Calculated properties

Crystal	Space group	Method	Remark	Result	expt.
neptunium(III) sulfide	Pnma, orthorhombic	r2SCAN	-	Np 6d PDOS per atom integrated over occupied states 2.0; Np 5f PDOS per atom integrated over occupied states 4.2; centroid of the occupied Np 5f PDOS (EF = 0) -0.85 eV; S 3p PDOS per atom integrated over occupied states 4.5; centroid of the occupied S 3p PDOS (EF = 0) -3.58 eV	-
AlMg₂La	F4̄3m, cubic	r2SCAN	-	La 5d PDOS per atom integrated over occupied states 3.2; centroid of the occupied La 5d PDOS (EF = 0) -2.18 eV; La 4f PDOS per atom integrated over occupied states 0.1; centroid of the occupied La 4f PDOS (EF = 0) -1.11 eV; Al 3p PDOS per atom integrated over occupied states 2.6; centroid of the occupied Al 3p PDOS (EF = 0) -2.19 eV	-
Sn₅GaIn	P4/mmm, tetragonal	r2SCAN	-	average In Bader charge 0.14 e; average Ga Bader charge -0.13 e; average Sn Bader charge 0.00 e	-
Cm(OH)2F	P21/m	HSE06	-	theoretical direct band gap 5.68 eV; theoretical Eg (with SOC) 4.86 eV	-
Al₃Ir₂La	P6/mmm, hexagonal	r2SCAN	-	plasma energy ħω_p 4.76 eV; root mean square (RMS) electron velocity on the Fermi surface 6.56 ×10⁵ m/s; ρ·λ 15.8 ×10⁻¹⁶ Ω m²; min. plasma freq. 3.09 eV; maximum plasma frequency 6.99 eV; ρλ product along the best axis 7.89 ×10⁻¹⁶ Ω m²	-
NiZrHf	Fddd, orthorhombic	r2SCAN	-	Hf 5d PDOS per atom integrated over occupied states 3.1; centroid of the occupied Hf 5d PDOS (EF = 0) -1.79 eV; Zr 4d PDOS per atom integrated over occupied states 3.2; centroid of the occupied Zr 4d PDOS (EF = 0) -1.61 eV; Ni 3d PDOS per atom integrated over occupied states 8.8; centroid of the occupied Ni 3d PDOS (EF = 0) -2.36 eV	-
Zn₄Rh₅Fe	P4/mmm, tetragonal	r2SCAN	-	bulk modulus B 200 GPa	-
Hf3ZrAl8	R3m	r2SCAN	-	unscreened Drude plasma frequency ħω_p 2.06 eV; lowest plasmon excitation energy 16.93 eV; solar absorptance of an opaque sample 41 %; fraction of daylight transmitted by a 10-nm-thick film 14 %; width of the hyperbolic frequency range 0.00 eV; ⟨ε2^inter⟩ (800–2500 nm) 38	-
AlCuCOCl₄	P1̄, triclinic	r2SCAN+rVV10	-	size of the Al NMR quadrupolar coupling CQ 5.14 MHz; highest pure quadrupole resonance frequency of aluminum 1.53 MHz; main component Vzz of the EFG tensor at C -7.56 ×10²¹ V/m²; asymmetry parameter of the electric field gradient at C 0.00; main component Vzz of the EFG tensor at O -4.32 ×10²¹ V/m²; asymmetry parameter of the electric field gradient at O 0.09	-
C₆H₂Cl₄	P2₁/c, monoclinic	r2SCAN+rVV10	-	V/N 15.2 Å^3/atom	volume = 16.26 Å³/atom (270 K, diffraction)
Fe₅SbP₆O₂₄	P1, triclinic	r2SCAN+U	-	P 3p PDOS per atom integrated over occupied states 1.0; phosphorus 3p band centre (filled states only, valence band top at zero) -6.41 eV; O 2p PDOS per atom integrated over occupied states 5.1; oxygen 2p band centre (filled states only, valence band top at zero) -4.23 eV	-
Ba2CuTe2F2	P-4m2	r2SCAN+rVV10	-	Ba 5d partial density of states at the Fermi level per eV per Ba atom 0.12; Cu 3d partial density of states at the Fermi level per eV per Cu atom 0.67; Te 5s partial density of states at the Fermi level per eV per Te atom 0.029; Te 5p partial density of states at the Fermi level per eV per Te atom 1.30; F 2p partial density of states at the Fermi level per eV per F atom 0.019	-
CrRb₂BrCl₃	Aea2, orthorhombic	r2SCAN+SOC	-	MCA constant -0.12 MJ/m³; E_MCA -0.15 meV per magnetic atom; spin-only magnetisation 0.23 T	CrRb2BrCl3 (phase not stated): saturation magnetisation = 0.225 T
BeEuH₄	Pnma, orthorhombic	r2SCAN+U	-	average europium spin moment with its induced spin polarisation included 7 μ_B	-
Rh₂UGe₂	P4/nmm, tetragonal	r2SCAN	metallic, and in good metals electrons carry most of the heat	ratio of bulk modulus to shear modulus 3.45; longitudinal sound velocity 4.39 km/s; transverse acoustic velocity 2.01 km/s; average acoustic velocity 2.26 km/s; Debye temperature 258 K; minimum lattice contribution to the thermal conductivity 0.69 W m⁻¹ K⁻¹	-
CuCaRb₂F₆	P4/mmm, tetragonal	r2SCAN	-	V/N 15.5 Å^3/atom	-